| Crystal | Space group | Case | measured | Functional | Remark | Result |
|---|---|---|---|---|---|---|
| Sr3Ca4 | I4/mmm | (101) surface, 9.0 Å film | - | SCAN+rVV10 | - | E_vac − E_F 2.80 eV |
| Nb₃Mo₄ | R3m | neutral missing Mo atom (v_Mo) (next to 7 Mo and 7 Nb), 28-atom simulation cell | - | r²SCAN | - | DOS near E_F (about ±0.4 eV) 0.756 states/eV per atom |
| GaSb | I-4m2 | - | GaSb (F-43m): formation enthalpy -41.9 kJ/mol | HSE | doubtful: it includes the strain energy of another functional's geometry | E_form 0.03 eV/atom |
| Ga₂Al₂PSb₂As | Pmm2 | - | - | GGA-PBEsol | - | polycrystalline longitudinal sound velocity 4.962 km s⁻¹; v_t (polycrystal) 2.816 km s⁻¹; elastic-constant Debye temperature T_D 318.6 K |
| BaMg₂AgGa (100) surface | I4mm | film thickness 4.7 Å | - | GGA-PBEsol | - | specific surface energy 0.76 J m-2 |
| TiIr₂In | I4/mmm | neutral In antisite on the Ti site (In_Ti), 32-atom supercell, referenced to the pure elements | - | HSE | doubtful: it includes the strain energy of another functional's geometry | formation energy 2.29 eV |
| CaC₂N₂S₂ | C2/c | - | - | PET-MAD-S 1.6 (machine-learned potential) | - | B_0 32 GPa |
| SrPtPoO₆ (112̄0) surface | P312 | film thickness 8.1 Å | - | HSE | - | mean nearest-neighbour distance 2.005 Å; slab thickness between the outermost nuclei 7.325 Å; minimum atomic pair distance r_min 1.854 Å |
| ordered Sc₀.₆₂₅In₀.₃₇₅N | Amm2 | neutral missing Sc atom (v_Sc) (site 3 of 3), 32-atom simulation cell | - | HSE | doubtful: the cells may be in different spin or electronic states, so their differences needn't come from the stated change | calculated maximum gap around the Fermi energy 2.006 eV; cell spin magnetic moment 3 μB; max. atomic spin moment m_s 0.318 μB |
| Au₁₂CuIn₃ | Amm2 | - | - | vdW-DF3-opt1 | - | DOS near E_F (about ±0.4 eV) 0.313 states/eV per atom |
| MgIr₄Zn₂Ga | P4/mmm | neutral missing Zn atom (v_Zn) (site 1 of 2), 32-atom supercell, referenced to the pure elements | - | r²SCAN | - | formation energy 2.89 eV |
| La2Pt3Sn | P63/mmc | neutral Pt vacancy (next to 3 Pt), 36-atom cell | - | r2SCAN+SOC | - | DOS near E_F (about ±0.4 eV) 0.615 states/eV per atom |
| Fe₃Co₂Pt₃Ni₄ | Pmm2 | Ga-on-Ni substitution (Ga_Ni) (next to 4 Fe, 2 Ni and 6 Pt), 1 out of 16 | - | GAM | - | DOS near E_F (about ±0.4 eV) 0.771 states/eV per atom; spin polarisation in the vicinity of the Fermi level -61.69 %; cell spin magnetic moment 65.88 μB; max. atomic spin moment m_s 3.223 μB |
| MgHgSn2P4 | I-4 | - | - | r²SCAN | - | lattice parameter a 5.913 Å; c-axis length 11.54 Å |
| InCrS₃ | - | Sb-on-S substitution (Sb_S) (next to 1 Cr and 2 In) in a sheet, 1 out of 12 | - | HSEsol | doubtful | E_vac − E_F 5.93 eV |
| Ta3WTi2C6 | P-1 | neutral C vacancy (next to 3 Ta and 3 Ti), 24-atom cell, from the pure elements | - | N12 | doubtful: it includes the strain energy of another functional's geometry | formation energy 0.55 eV |
| InGa₃As₂Sb₂ | Cm | Sn-on-As substitution (Sn_As) (next to 3 Ga and 1 In), 25% Sn substitution | - | HSE | - | calculated HOMO-LUMO gap 0.000 eV |
| Ca₃N₂ (100) surface | C2/m | film thickness 12.1 Å | - | HSE | doubtful: it includes the strain energy of another functional's geometry | specific surface energy 0.89 J m-2 |
| V3Ru4Zn | R-3m | (11-20) surface, 6.3 Å film | - | HISS | - | calculated band gap 0.00 eV |
| CuBr₂ | C2/m | two-dimensional structure, number of layers: 2 | - | DFT-LDA | - | DOS near E_F (about ±0.2 eV) 0.674 states/eV per atom |
| YbCu₂ | P6₃/mmc | neutral missing Yb atom (v_Yb), 36-atom simulation cell | - | HSE | doubtful | DOS near E_F (about ±0.4 eV) 0.383 states/eV per atom |
| Ga₆TeSe₅ | P3m1 | Fe-on-Ga substitution (Fe_Ga) (site 1 of 6), 1 out of 18 | - | r2SCAN+D3(BJ) | - | lattice parameter a 3.817 Å; c-axis length 24.15 Å; ⟨d⟩ from the doped site to its 4 NNs 2.443 Å; change in average atomic volume -0.202 % |
| In₂GaP₂As (100) surface | I4̄m2 | film thickness 8.2 Å | - | TPSS | doubtful: it includes the strain energy of another functional's geometry | specific surface energy 0.52 J m-2 |
| CdAl2Te4 | P-42m | Ge substituting for Al, 1 in 8 | - | HSE12s | doubtful | calculated maximum gap around the Fermi energy 0.754 eV; cell spin magnetic moment 1 μB |